Computed values

At the HSE06@PBE level, tetragonal Al2 Hg1 Te4 (space group No. 82) shows a calculated smallest direct gap of 1.857 eV.

At the HSE06@PBE level, trigonal ordered Na0.75Li0.25S (space group No. 164) (+1.2% (0001) biaxial strain) shows a calculated smallest direct gap of 2.490 eV.

When GaN (F-43m) is measured, the band gap is 3.3 eV (zincblende, 0 K). According to HSE06 hybrid DFT, zinc-blende GaN has a calculated smallest direct gap of 2.838 eV.

At the HSE06 hybrid DFT level, CdHgSe2 (space group R3m) shows a calculated smallest direct gap of 0.585 eV.

At the GW (G0W0 from PBE) level, trigonal As1 Ga3 P2 (space group No. 156) (pressure: 6 GPa) shows a calculated smallest direct gap of 2.146 eV.

According to TPSS, monoclinic In3 S1 Se1 Te1 (space group No. 8) (pressure: 3 GPa) has a calculated smallest direct gap of 0.463 eV.

At the DFT-LDA level, monoclinic Hf1 Pt1 S4 (space group No. 10) shows a calculated smallest direct gap of 0.812 eV.

At the DFT (PBEsol) level, orthorhombic As1 Nb1 O10 Ta2 (space group No. 38) (-1.5% (001) biaxial strain) shows a calculated smallest direct gap of 3.179 eV.

Experimentally, Cl2 Mg1 (R-3m) has a band gap of 9.2 eV. At the HSE06@PBE level, tetragonal Cl2 Mg1 (space group No. 136) shows a calculated smallest direct gap of 6.175 eV.

At the WC level, orthorhombic Mg1 Se1 Te1 Zn1 (space group No. 25) (+1.5% (001) biaxial strain) shows a calculated smallest direct gap of 1.321 eV.

At the HSE06@PBE level, tetragonal N11 Si6 Y3 (space group No. 100) (ε_[001] = +2%, uniaxial) shows a calculated smallest direct gap of 4.376 eV.

At the HSE06@PBE level, Zn6S3SeTe2 (space group P3m1) (+1.6% biaxial strain in the (0001) plane, other dimensions held) shows a calculated smallest direct gap of 1.240 eV.

In experiments on unstrained Se (P3221), the smallest direct gap is 1.95 eV (at an unstated temperature). According to HSE06@PBE, trigonal Se (-2.25% [11-20] uniaxial strain, lateral dimensions fixed) has a calculated smallest direct gap of 1.623 eV.

According to DFT (PBE), tetragonal Hf2 S8 Ti1 Zr1 (space group No. 111) (pressure: 10 GPa) has a calculated smallest direct gap of 0.637 eV.

When GaS (P63/mmc) is measured, the smallest direct gap is 3.1 eV (hexagonal layered). According to HSE06 hybrid DFT, β-GaS (space group No. 194) has a calculated smallest direct gap of 2.592 eV.

At the HSE06@PBE level, trigonal Al1 As6 Ga5 (space group No. 156) (ε_[1-100] = -0.8%, uniaxial) shows a calculated smallest direct gap of 0.970 eV.

In experiments on Na3PS4 (P-421c), the band gap is 4.05 eV (powder, UV-vis diffuse reflectance). According to DFT (PBEsol), Na3PS4 (space group I-43m) has a calculated smallest direct gap of 2.140 eV.

At the B3LYP level, W3MoSe5Te3 (space group Pm) (remark: doubtful: the step to a band edge, which was taken from another method's bands, may not hold here) shows a calculated smallest direct gap of 1.565 eV.

According to GW (G0W0 from PBE), wurtzite SnC (space group P63mc) has a calculated smallest direct gap of 1.231 eV.

At the GW (G0W0 from PBE) level, half-Heusler TiNiGe (space group No. 216) shows a calculated smallest direct gap of 2.027 eV.

According to DFT (PBEsol), rhombohedral O3 Sc1 Y1 (space group No. 167) (lattice fixed to that of BiScO3) has a calculated smallest direct gap of 3.512 eV.

At the HSE06@PBE level, monoclinic Lu1 Nb1 O4 (space group No. 13) (+0.75% (001) biaxial strain) shows a calculated smallest direct gap of 5.691 eV.

At the revTPSS level, trigonal Cd1 Se4 Y2 (space group No. 156) shows a calculated smallest direct gap of 0.768 eV.

At the GW (G0W0 from PBE) level, vacancy-ordered double perovskite Rb2SnBr6 (space group Fm-3m) shows a calculated smallest direct gap of 3.292 eV.

As measured, Cu2 O1 (Pn-3m) has a band gap of 2.2 eV (0 K). At the PBE0 level, cubic Cu2 O1 (space group No. 224) shows a calculated smallest direct gap of 2.844 eV.

According to HSE03, CdI2-type MgI2 has a calculated smallest direct gap of 4.500 eV.

According to DFT (PBE), tetragonal Ba2 Hf4 O12 Pb1 Sr1 (space group No. 139) has a calculated smallest direct gap of 3.834 eV.

According to B3PW91, cubic O3 Pb1 Ti1 (space group No. 221) (lattice fixed to that of PbZrO3) has a calculated smallest direct gap of 3.098 eV.

According to r²SCAN0, orthorhombic Al1 B1 N2 (space group No. 38) (pressure: 4 GPa) has a calculated smallest direct gap of 5.411 eV.

At the HSE06@PBE level, Sr3W2O9 (space group R-3c) shows a calculated smallest direct gap of 5.120 eV.

At the HSE06 hybrid DFT level, rhombohedral Al1 In1 O6 Sc2 (space group No. 146) shows a calculated smallest direct gap of 5.647 eV.

At the PBE0 level, hexagonal Al1 Cd2 In1 O5 (space group No. 194) (lattice fixed to that of ScCd2InO5) shows a calculated smallest direct gap of 2.345 eV.